Computed values

CoNi3Si8 (space group Pm-3m); GGA-PBEsol; lattice constant a: 5.356 Å; density: 4.969 g/cm³; mean distance to the nearest neighbour: 2.308 Å; shortest distance from Ni to its first shell of neighbours: 2.325 Å; longest distance from Ni to its first shell of neighbours: 2.325 Å
Ga2In4P3Sb3 (space group Cm), -0.8% biaxial strain in the (001) plane; MACE-MPA-0+D3(BJ) (machine-learned potential); energy relative to the unstrained cell: 0.846 meV/atom; mean in-plane stress, positive in tension: -0.615 GPa
NiAs-type MoN (space group P6_3/mmc); SevenNet-l3i5 (machine-learned potential); volume: 10 Å³/atom; vs measured: MoN (P63mc): volume = 10.01 Å³/atom (diffraction)
CsRbAg2F6 (space group I422); LDA (remark: doubtful); volume: 16 Å³/atom
GaN (space group P6_3/mmc); HSE06@PBE; theoretical smallest direct gap: 2.386 eV; vs measured: GaN (hexagonal, P63mc): band gap = 3.44 eV (298 K)
Hf2NbO8Ti (space group P2), +0.75% uniaxial strain along [010]; vdW-DF-cx; net moment: 0.1 μB/atom
Ca2IP (space group R-3m); PBE+D3; hole mass (harmonic mean over directions): 0.680 m_e
Hf3N5V2 (space group R-3m), +1% uniaxial strain along [0001]; MACE-MPA-0 (machine-learned potential); energy relative to the unstrained cell: 0.843 meV/atom; uniaxial stress, positive in tension: 2.486 GPa